With AM05, we obtain for PbSiGe2 in P-4m2 a volume of 26.2 Å³ per atom.
When SiO2 (C2221) is measured, the volume is 15.08 Å³/atom (diffraction). With DFT (LDA), we obtain for orthorhombic tridymite (silica) in C2221 a volume of 13.5 Å³ per atom.
Calculations on Mo3NbN4 in P-6m2 ((10-10) plane strained biaxially by -1%) with PET-OMat-S (machine-learned potential) yield a volume of 10.2 Å³ per atom.
With DFT (PBE), we obtain for CoRuPt2Si4 in Pm (under 12 GPa pressure) a volume of 13.3 Å³ per atom.
With DFT (PBEsol), we obtain for NaRbCO3 in P3m1 (under uniaxial strain of -0.5% in the [0001] direction) a volume of 15.8 Å³ per atom.
Calculations on Sn2HfBa3O9 in Cmmm with MACE-MPA-0 (machine-learned potential) yield a volume of 14.7 Å³ per atom.
As measured, unstrained InN (P63mc) has a volume of 15.39 Å³/atom (diffraction). Calculations on InN (indium nitride) ((0001) plane strained biaxially by -0.8%) with GFN1-xTB (tight binding) yield a volume of 17.2 Å³ per atom.
With rigid-ion Morse (force field), we obtain for GeSnO4 in P321 a volume of 23.1 Å³ per atom.